Calculated properties

zinc phosphorus triselenide (C2/m)
functional: r2SCAN+rVV10
remark: without LO-TO splitting
top zone-centre optical mode: 483 cm^-1

PbBPO5 (P3121)
functional: r²SCAN
remark: has imaginary modes; without LO-TO splitting
top zone-centre optical mode: 1172 cm^-1

BaCaSe<sub>2</sub> (R-3m)
functional: r2SCAN+rVV10
remark: without LO-TO splitting
top zone-centre optical mode: 211 cm^-1

Al2SbTe4 (P4/nnc)
functional: r2SCAN+rVV10
remark: without LO-TO splitting
top zone-centre optical mode: 372 cm^-1

CrVO3 (R3c)
functional: r2SCAN+U
remark: without LO-TO splitting
top zone-centre optical mode: 670 cm^-1

NiO<sub>10</sub>U<sub>3</sub> (P-1)
functional: r2SCAN+U
remark: without LO-TO splitting
top zone-centre optical mode: 835 cm^-1

Ba<sub>3</sub>O<sub>7</sub>Sc<sub>2</sub> (I4/mmm)
functional: r²SCAN
remark: has imaginary modes; without LO-TO splitting
top zone-centre optical mode: 493 cm^-1

ZnAlAsS (R3m)
functional: r²SCAN
remark: without LO-TO splitting
top zone-centre optical mode: 409 cm^-1

CsVO2(SeO3) (P21)
functional: r²SCAN
remark: without LO-TO splitting
top zone-centre optical mode: 987 cm^-1

In2SiF6 (Fmmm)
functional: r2SCAN+rVV10
remark: without LO-TO splitting
top zone-centre optical mode: 740 cm^-1

Ba2V4Te3O18 (C2/c)
functional: r²SCAN
remark: without LO-TO splitting
top zone-centre optical mode: 972 cm^-1

sodium hexachlorotitanate(III) (P2<sub>1</sub>/c)
functional: r2SCAN+U
remark: without LO-TO splitting
top zone-centre optical mode: 318 cm^-1

C<sub>12</sub>H<sub>16</sub>Br<sub>2</sub>N<sub>2</sub>Na<sub>2</sub>O<sub>7</sub>S<sub>2</sub> (C2)
functional: r2SCAN+rVV10
remark: without LO-TO splitting
top zone-centre optical mode: 3715 cm^-1

manganese selenogallate (I-4)
functional: r²SCAN
remark: without LO-TO splitting
top zone-centre optical mode: 247 cm^-1
expt.: highest zone-centre phonon = 255.3 cm⁻¹ (single crystal, 295 K, polarised Raman)

AuK<sub>3</sub>Se<sub>2</sub> (R-3c)
functional: r2SCAN+rVV10
remark: without LO-TO splitting
top zone-centre optical mode: 239 cm^-1

BCsO<sub>8</sub>P<sub>2</sub>Zn (P-1)
functional: r²SCAN
remark: without LO-TO splitting
top zone-centre optical mode: 1194 cm^-1